Computed values

Formula	Symmetry	Case	Method	Volume [Å^3/atom]	measured
Li3 Mg2 Nb1 O6	Fddd	-	HSE06	9.2	-
As1 Hf7 O16	P1	-	r2SCAN	11.5	-
Ge1 Sb1 Te3	R-3	-	r2SCAN+rVV10	32.7	-
Nb1 S4 Tl3	Fdd2	-	r2SCAN+rVV10	28.7	-
(NH4)2Cd(NH3)2(C2O4)Cl2	P-1	-	r2SCAN+rVV10	9.6	-
Ba4 In1 O12 Ta2 Tl1	I41/a	-	r2SCAN	14.7	-
Ge11 Si6	Imm2	-	HSE06	25.1	-
Cl1 F5 Sn2	P1	-	optB86b-vdW	17.4	-
Al1 Ti1 W2	Fm-3m	-	PBEsol	15.2	-
Bi1 O1 Te2	C2	-	r2SCAN	26.7	-
RbSc2Hf5N8	P63/mmc	-	r2SCAN	12.6	-
Ba1 O6 Ti4	P4/mmm	-	r2SCAN+U	12.2	-
B4 Re1 W1	Pmma	-	r2SCAN	9.3	-
Be1 Cd3 S8	R3	-	r2SCAN	20.3	-
CaMgAsN3	Cc	-	HSE06	13.3	-
Cu3 Mg1	R-3m	-	r2SCAN	13.8	-
AgTe3	Im-3m	-	r2SCAN+rVV10	28.0	AgTe3 (R3m): volume 28.44 Å³/atom (diffraction)
C19 Nb24 O1	P2	spin-paired calculation	r2SCAN	12.2	-
Cs4 Mo4 O32 S7 Te1	P3	-	r2SCAN+U	16.4	-
Ge2 Na4 Se1	Imma	spin-paired calculation	r2SCAN	24.9	-
Ce1 O6 Ti2	C2/m	-	r2SCAN	12.4	Ce1 O6 Ti2 (C2/c): volume 12.28 Å³/atom (diffraction)
K3 Po2 Sc3 Se4	C2/m	-	r2SCAN	29.1	-
lizardite-1T (Mg3Si2O5(OH)4)	-	-	HSE06	10.1	volume 9.94 Å³/atom (diffraction)
In2 Mo5 O10	P-1	-	r2SCAN	12.1	-